Simulation summary

compound; space group; system; observed; theory; remark; result
SmMnCu4Ga; #62; -; -; GGA-PBE; -; cell volume per atom 16 Å³ per atom
beta-Sn; #141; uniaxial [110] strain of -1.6%; -; PET-OMAD-S (machine-learned potential); -; lowest optical phonon frequency at Γ (imaginary shown as negative) 40.76 cm⁻¹
Ti3MoN2; #44; -; -; r2SCAN meta-GGA; -; cell volume per atom 12 Å³ per atom
PbF2; #225; -; volume = 17.46 Å³/atom (diffraction); r2SCAN meta-GGA; -; cell volume per atom 17 Å³ per atom
ZrTa3Si4; #6; -; -; PET-OMAD-S (machine-learned potential); -; cell volume per atom 16 Å³ per atom
InAl5N6; #8; uniaxial [100] strain of -1.5%; -; GGA-PBEsol; -; electron effective mass 0.29 m₀
CaMnInF7; #15; -; -; PBE+U; -; total magnetic moment per atom 0.5 Bohr magnetons per atom
ordered MoSnS3.5Se0.5; #156; -; -; r2SCAN+rVV10; -; density of states within about 0.4 eV of the Fermi energy 0.157 states/eV per atom
Al3P2As; #156; -; -; PET-OMat-S (machine-learned potential); -; "elastic constant C44 39.00 GPa; ν_VRH 0.258; HV (empirical estimate) 6.699 GPa; polycrystalline longitudinal elastic wave velocity vl 6.998 km/s; polycrystalline transverse sound velocity 3.999 km/s; Debye temperature derived from elastic moduli 474.1 K"
h-ScN; #194; uniaxial [0001] strain of -1%; unstrained ScN (Fm-3m): volume = 10.94 Å³/atom (diffraction); revPBE+D3(BJ)-ATM; -; cell volume per atom 13 Å³ per atom
PtAg3; Pm-3m; +1.5% biaxial strain in the (001) plane; -; SevenNet-l3i5 (machine-learned potential); -; lowest optical phonon frequency at Γ (imaginary shown as negative) 102.4 cm⁻¹
CoPd; R-3m; on the lattice of CoCu; unstrained CoPd (alloy, Fm-3m): ordered moment = 2 μB (for Co, neutron diffuse scattering); GGA-PBE; -; "density of states within about 0.2 eV of the Fermi energy 0.892 states/eV per atom; mean carrier speed at the Fermi energy 4.245 10⁵ m/s; spin polarization ratio near the Fermi energy -64.53 %; maximum local spin moment 1.773 μB"
MnNiTi2O6; R3; -; -; GGA-PBEsol; not the ground state; cell volume per atom 10 Å³ per atom
TiNbO4; P-4m2; at 1.5 GPa; -; HSE06 hybrid DFT; -; computed band gap 0.0 eV
4H-Ag; #194; initialized in the P63/mmc phase; "Ag (Fm-3m): shear modulus = 27 GPa, Young's modulus = 78 GPa (approximate); Ag (phase not stated): Poisson's ratio = 0.37 (drawn, annealed)"; SCC-DFTB (tight binding); -; "density of states within about 0.2 eV of the Fermi energy 0.339 states/eV per atom; mean carrier speed at the Fermi energy 11.52 10⁵ m/s; arithmetic mean of the Voigt and Reuss shear moduli 13.02 GPa; Young's modulus (Voigt–Reuss–Hill average) 37.53 GPa; E − E_fcc 1.75 meV/atom; ν_VRH 0.441"
LiAlO2; #156; -; LiAlO2 (P41212): volume = 10.52 Å³/atom (diffraction); MACE-MPA-0 (machine-learned potential); -; cell volume per atom 10 Å³ per atom
CoNi3Ge2Si2; #6; uniaxial [001] strain of +1.5%; -; r2SCAN+rVV10; -; density of states within about 0.2 eV of the Fermi energy 0.285 states/eV per atom
fluoroperovskite CsCaF3; -; biaxially strained by +2% in the (001) plane; -; GGA-PBE; -; "E_strain 3.886 meV/atom; half-trace of the in-plane stress tensor (compression negative) 1.862 GPa"
ordered Sn0.75Ge0.25O; #12; -; -; rev-vdW-DF2; -; "shortest Ge–X distance (X in the first shell) 1.916 angstrom; longest Ge–neighbour distance in the first coordination sphere 1.941 angstrom"
ZrCl4; #13; biaxially strained by -1.2% in the (001) plane; -; PBE+D3(BJ); -; "lowest optical phonon frequency at Γ (imaginary shown as negative) 46.76 cm⁻¹; average high-frequency dielectric constant 3.438; n_avg (long-wavelength limit, mean over directions) 1.854"
Ti2WRu3; #65; uniaxial [100] strain of -1%; -; GGA-PBE; -; "a-axis lattice constant 4.361 angstrom; b lattice parameter 13.26 angstrom; lattice parameter c 3.059 angstrom; density 10.94 g/cm3; mean nearest-neighbour distance 2.664 angstrom; shortest Ti–X distance (X in the first shell) 2.664 angstrom"
BaMg2V2O8; #148; -; BaMg2V2O8 (I41/acd): volume = 12.55 Å³/atom (diffraction); PBE+U; -; cell volume per atom 13 Å³ per atom
Al2B2N3P; Pmm2; -; -; GW (G₀W₀@PBE); -; computed min. direct gap 2.419 eV
monoclinic ZrO2; -; biaxially strained by +0.75% in the (001) plane; unstrained ZrO2 (P21/c): volume = 11.88 Å³/atom (diffraction); MACE-MPA-0 (machine-learned potential); -; cell volume per atom 12 Å³ per atom